DFT results

stannite Cu2CdSnSe4 (space group I-42m), +3% uniaxial strain along [110]; HSE06 hybrid DFT; computed lowest direct band-gap energy E_dir 0.542 eV; vs observed: unstrained Cu2CdSnSe4 (stannite, I-42m): band gap = 0.9 eV (298 K)
hexagonal ScMn2 (space group P6_3/mmc, No. 194); DFT (PBEsol); D(E) averaged from about 0.4 eV below to about 0.4 eV above EF 1.085 states/eV per atom
hexagonal Li4CTe6O (space group P-62m, No. 189); DFT (PBE) (remark: doubtful); D(E) averaged from about 0.4 eV below to about 0.4 eV above EF 0.412 states/eV per atom
monoclinic NbWS4 (space group Cm, No. 8); GFN1-xTB (tight binding); D(E) averaged from about 0.2 eV below to about 0.2 eV above EF 0.710 states/eV per atom
rhombohedral LiScTe2 (space group R3m, No. 160); SevenNet-0 (machine-learned potential) (remark: without LO-TO splitting); highest-frequency Γ mode without LO–TO splitting 280 cm-1
monoclinic ordered NbWS3.5Se0.5 (space group Pm, No. 6), -2.4% uniaxial strain along [100]; PBE+D3(BJ); strain energy Es 6.253 meV per atom; uniaxial normal stress (compression negative) -4.605 GPa
rhombohedral CuAlTi2O6 (space group R3, No. 146), -0.75% biaxial strain in the (0001) plane; r2SCAN meta-GGA; a-axis length 4.977 Å; c 13.55 Å; theoretical density 4.838 g cm⁻³; mean nearest-neighbor separation 1.892 Å; min. Al–1NN distance 1.886 Å; longest Al bond length in the first coordination shell 1.963 Å
cubic BaSnO3 (space group Pm-3m, No. 221), at 8 GPa; rigid-ion Morse (force field) (remark: without LO-TO splitting); highest-frequency Γ mode without LO–TO splitting 727 cm-1; vs observed: BaSnO3 (cubic perovskite, Pm-3m): highest zone-centre phonon = 723 cm⁻¹ (single crystal, LO3 mode, flux-grown, far-IR spectroscopy)
rhombohedral La2YAlO6 (space group R-3, No. 148), on the lattice of La2ScAlO6; DFT (PBEsol); mean nearest-neighbor separation 1.987 Å; mean distance between the yttrium site and the 6 closest atoms 2.144 Å
trigonal In2Ga3AlN6 (space group P3m1, No. 156); DFT (PBEsol); polycrystalline shear wave velocity 3.635 km s⁻¹; Debye temperature derived from elastic moduli 519.6 K
monoclinic TaVO5 (space group P2_1/m, No. 11), +1.2% biaxial strain in the (001) plane; PBE+D3(BJ); a-axis length 6.554 Å; unit cell dimension b 3.799 Å; c 6.913 Å; theoretical density 6.018 g cm⁻³; mean nearest-neighbor separation 1.798 Å; min. O–1NN distance 1.584 Å
monoclinic ordered Sc0.375In0.25Al0.375N (space group C2/m, No. 12), C2/m order with 33% unlike pairs; DFT (PBEsol); average volume per atom 10.6 Å^3/atom
hexagonal Ca3VCAs2 (space group P-6m2, No. 187); DFT-LDA; magnetic moment per atom 0.29 μ_B/atom
Cs2HfCl6 (space group Fm-3m); MACE-MPA-0 (machine-learned potential); average volume per atom 34.9 Å^3/atom
Cu3PS4 (space group Pmc21); DFT (PBEsol); average volume per atom 17.5 Å^3/atom; vs observed: Cu3PS4 (Pmn21): volume = 17.52 Å³/atom (diffraction)
orthorhombic ordered Hf0.25Zr0.25Ti0.5O2 (space group Cmm2, No. 35), +1% uniaxial strain along [100], other dimensions held; DFT (PBEsol); hole effective mass (harmonic mean over directions) 2.572 mₑ; strain energy Es 1.521 meV per atom; uniaxial normal stress (compression negative) 4.182 GPa
monoclinic Ti2PtPdSi4 (space group Pm, No. 6), -1% uniaxial strain along [010]; PET-MAD-S 1.6 (machine-learned potential); average volume per atom 14.9 Å^3/atom
L12 LaPd3; DFT (PBEsol); average volume per atom 18.0 Å^3/atom; vs observed: volume = 18.89 Å³/atom (diffraction)
MoZrS4 (space group Cmmm), at 2 GPa; GFN1-xTB (tight binding); average volume per atom 20.5 Å^3/atom
orthorhombic ordered Ge0.25Si0.75O2 (space group Cmmm, No. 65), -2.25% uniaxial strain along [010]; PET-OMat-S (machine-learned potential); average volume per atom 8.3 Å^3/atom
trigonal Ga2AlP3 (space group P3m1, No. 156), +1% uniaxial strain along [0001]; DFT-LDA; strain energy Es 0.950 meV per atom; uniaxial normal stress (compression negative) 1.574 GPa
orthorhombic ordered Ge0.125Si0.875 (space group Amm2, No. 38); optB86b-vdW; hole effective mass (harmonic mean over directions) 0.206 mₑ
HfNbN2 (space group C2/m); DFT (PBEsol); D(E) averaged from about 0.2 eV below to about 0.2 eV above EF 0.242 states/eV per atom
monoclinic TiMnS4 (space group P2_1/c, No. 14); MACE-MPA-0 (machine-learned potential); shear modulus (VRH average) 30.95 GPa; polycrystalline Young's modulus (Hill) 70.66 GPa
tetragonal AgGaSeTe (space group P4mm, No. 99); MACE-MPA-0 (machine-learned potential); E_f 0.06 eV per atom
orthorhombic TiTaGe2Si2 (space group F222, No. 22), +1.6% biaxial strain in the (001) plane, other dimensions held; DFT-LDA; mean nearest-neighbor separation 2.578 Å; min. Ta–1NN distance 2.610 Å; longest Ta bond length in the first coordination shell 2.855 Å
orthorhombic TiVGe2 (space group Pmm2, No. 25); DFT (PBE); D(E) averaged from about 0.2 eV below to about 0.2 eV above EF 0.670 states/eV per atom; Fermi velocity averaged over the Fermi surface 3.906 10⁵ m/s
rhombohedral Bi2AlRuO6 (space group R3, No. 146); rSCAN (remark: doubtful: it includes the strain energy of another functional's geometry); E_f -1.67 eV per atom
HfNbTi2O8 (space group Pm), +2.4% shear strain between [100] and [010]; DFT (PBE); mean nearest-neighbor separation 1.991 Å; min. Nb–1NN distance 1.958 Å; longest Nb bond length in the first coordination shell 2.063 Å
tetragonal TiTaCo6 (space group P4/mmm, No. 123), +3% uniaxial strain along [100], other dimensions held; DFT (PBEsol); D(E) averaged from about 0.2 eV below to about 0.2 eV above EF 1.190 states/eV per atom; strain energy Es 10.68 meV per atom; uniaxial normal stress (compression negative) 10.41 GPa
low cristobalite (SiO2); MACE-MPA-0+D3(BJ) (machine-learned potential); average volume per atom 14.0 Å^3/atom; vs observed: volume = 14.40 Å³/atom (338 K, diffraction)
Hf2N2O (space group Cc); DFT (PBEsol); hole effective mass (harmonic mean over directions) 1.017 mₑ